DFT results

LiScTl (P-6m2) / DFT-r2SCAN / average volume per atom 21 Å³ per atom
trigonal Th$_2$CN$_4$ (P$\bar{3}$m1) / r²SCANh / average volume per atom 16 Å³ per atom
rhombohedral KNO$_3$ (R3m) / DFT-PBE / average volume per atom 17 Å³ per atom [expt.: volume = 15.92 Å³/atom (diffraction)]
orthorhombic MoTiBC (Cmcm) / DFT-PBE / average volume per atom 10 Å³ per atom
orthorhombic Cm$_3$NiPd$_2$ (Cmcm) / DFT-r2SCAN / average volume per atom 22 Å³ per atom
monoclinic AgHF$_4$ (C2/m) / DFT-r2SCAN / average volume per atom 12 Å³ per atom
orthorhombic Zn$_4$PtMg$_3$Ba$_2$ (Pmm2) / DFT-r2SCAN / average volume per atom 24 Å³ per atom
trigonal Ir$_3$Cr$_2$ (P$\bar{3}$m1) / DFT-r2SCAN / average volume per atom 14 Å³ per atom